Calculated properties

moissanite-6H (SiC) (initial space group P63mc, form 2) was studied in PBEsol, where its calculated density equals 3.221 g/cm^3, its average nearest-neighbor distance ⟨d_NN⟩ equals 1.885 Å, its lattice parameter a equals 3.079 Å, its c equals 15.11 Å and its d_min(Si–any atom) equals 1.884 Å. Measurements on it find a density of 3210 kg/m³ (6H, 300 K) and a = 3.073, c = 15.118 Å (6H).

A sheet of NiClI (+2.4% biaxial strain in its plane) was studied in rSCAN (remark: doubtful), where its ionization energy equals 5.53 eV.

HfVTi2O8 in Cmmm was studied in PBE, where its highest spin magnetic moment among all atomic sites equals 0.868 μ_B.

Within LAK, NbTe4 in P4/mcc, no. 124 is found to have an atomic volume of 32.2 Å3/atom. When NbTe4 (P4/mcc) is measured, the volume is 28.88 Å³/atom (diffraction).

Nb2SrBaO6 in P4/mmm, no. 123 was studied in PBE, where its atomic volume equals 13.7 Å3/atom.

Cu4AgRh in R-3m, no. 166 was studied in PBEsol, where its formation energy per atom equals 0.59 eV atom⁻¹.

Within HSE03, LiScS2 in P3m1 (on the lattice of LiAlS2) is found to have a theoretical direct gap E_g,dir of 3.181 eV.

K2WO4 in C2/m was studied in r2SCAN (remark: without LO-TO splitting), where its highest phonon wavenumber at q = 0 (without LO–TO splitting) equals 942 cm-1. In experiments on it, the highest zone-centre phonon is 927 cm⁻¹ (powder, Raman spectroscopy).

Within LDA, wurtzite InSb (under biaxial strain of +2% in the (11-20) plane) is found to have an atomic volume of 34.6 Å3/atom. Experimentally, unstrained InSb (F-43m) has a volume of 34.12 Å³/atom (diffraction).

In2B3N5 in Fmm2, no. 42 (1.5 GPa) was studied in rev-vdW-DF2, where its atomic volume equals 11.2 Å3/atom.

Nb2Hg2O7 pyrochlore (+1% biaxial strain parallel to (001), zero out-of-plane strain) was studied in PBEsol (remark: without LO-TO splitting), where its highest phonon wavenumber at q = 0 (without LO–TO splitting) equals 848 cm-1.

Cu4BN2Cl in P4/mmm, no. 123 was studied in PET-MAD-S 1.6 (machine-learned potential), where its formation energy per atom equals 0.07 eV atom⁻¹.

Within PBE, Al4CuIr in I422, no. 97 is found to have a N(E) within ~0.2 eV of E_F of 0.385 states/eV per atom, a ħω_p (directional average) of 5.685 eV, an ab-plane unscreened plasma frequency of 6.059 eV, a Drude plasma frequency for light polarized along c of 4.851 eV, a directionally averaged resistivity–mean free path product of 11.28 10⁻¹⁶ Ω m² and an in-plane ρ_0 × λ (⊥ c) of 9.900 10⁻¹⁶ Ω m².

Within PBE, fcc Cd is found to have a N(E) within ~0.2 eV of E_F of 0.383 states/eV per atom, a mean carrier speed at the Fermi energy of 14.72 10⁵ m/s, a second-order elastic constant C11 of 59.91 GPa, a second-order elastic constant C12 of 31.40 GPa and a second-order elastic constant C44 of -1.95 GPa.

Within r2SCAN, Sn3Na in Pm-3m, no. 221 is found to have a N(E) within ~0.2 eV of E_F of 0.426 states/eV per atom.

A sheet of HfSn2S5Se (+1.5% biaxial strain in its plane) was studied in SCAN (remark: doubtful), where its electron affinity χ equals 5.71 eV.

Sb4AlGaN3P3 in P3m1, no. 156 (lattice fixed to that of In4AlGaN3P3) was studied in LDA, where its average nearest-neighbor distance ⟨d_NN⟩ equals 2.214 Å and its mean first-shell distance ⟨R⟩ for the Sb site equals 2.406 Å.

Within PBEsol, ordered Cs0.5Li0.5Ge in Imm2, no. 44 is found to have a formation energy per atom of 0.16 eV atom⁻¹.

Within PBE, PtMn2Fe in Pmmm, no. 47 (lattice fixed to that of FePd2Pt) is found to have a theoretical bandgap energy of 0.00 eV.

Within SevenNet-0 (machine-learned potential), NbTaLiNaO6 in R3, no. 146 is found to have an atomic volume of 11.8 Å3/atom.

Within MACE-MPA-0 (machine-learned potential), AlIn5N5P in P3m1, no. 156 is found to have an atomic volume of 16.5 Å3/atom.

Within LDA, alpha-NiS in P63/mmc, no. 194 (under biaxial strain of +1% in the (0001) plane) is found to have a N(E) within ~0.2 eV of E_F of 0.603 states/eV per atom, a mean carrier speed at the Fermi energy of 3.753 10⁵ m/s and an E_strain of 1.973 meV/atom.

Within CHGNet 0.3.0 (machine-learned potential), Cs2PdAuF6 in Fm-3m is found to have an atomic volume of 18.4 Å3/atom.

Within HSE06@PBE, ordered Mg0.25Zn0.75O in P3m1, no. 156 (under biaxial strain of +2% in the (0001) plane) is found to have a theoretical bandgap energy of 2.99 eV. As measured, Mg0.25Zn0.75O (alloy, P63mc) has a band gap of 3.83 eV (film, optical absorption).

Within PBEsol, ordered AlP0.5Sb0.5 in P3m1, no. 156 (-1.5% [11-20] uniaxial strain, lateral dimensions fixed) (remark: doubtful: the gap is so narrow that the bands may be inverted) is found to have a hole effective mass (harmonic mean over directions) of 0.269 m_0.

Within r2SCAN+rVV10, PX-phase TiPbO3 is found to have an effective mass of electrons of 1.11 m_0.

Within PET-OMAD-S (machine-learned potential), Zn4GeSi3N8 in P-4, no. 81 is found to have a Hill shear modulus of 108.7 GPa, an E_Hill of 274.9 GPa, a second-order elastic constant C11 of 288.3 GPa, a second-order elastic constant C12 of 144.7 GPa, a second-order elastic constant C13 of 153.6 GPa and a second-order elastic constant C33 of 276.4 GPa.

Cs2LiScCl6 in Fm-3m (at 4 GPa) was studied in SevenNet-l3i5 (machine-learned potential), where its atomic volume equals 24.6 Å3/atom. Measurements on Cs2LiScCl6 (R-3m) at ambient pressure find a volume of 27.66 Å³/atom (diffraction).

Sn3S4Se2 in P3m1, no. 156 (under biaxial strain of +2.4% in the (0001) plane) was studied in PBE+D3(BJ), where its lattice parameter a equals 3.810 Å, its c equals 17.13 Å, its calculated density equals 4.954 g/cm^3, its average nearest-neighbor distance ⟨d_NN⟩ equals 2.644 Å, its shortest center-to-vertex distance in the S coordination polyhedron equals 2.618 Å and its largest S–ligand distance in the first coordination shell equals 2.629 Å.

Within r2SCAN, Ga2InAs3 in Pm, no. 6 (Pm configuration, 50% heteroatomic pairs) is found to have a formation energy per atom of -0.41 eV atom⁻¹.

Within PET-MAD-S 1.6+D3(BJ) (machine-learned potential), InSbSeTe2 in Cm, no. 8 is found to have a formation energy per atom of -0.33 eV atom⁻¹.

Nb2CoNiSi2 in R-3m was studied in TPSS (remark: doubtful), where its N(E) within ~0.2 eV of E_F equals 0.500 states/eV per atom.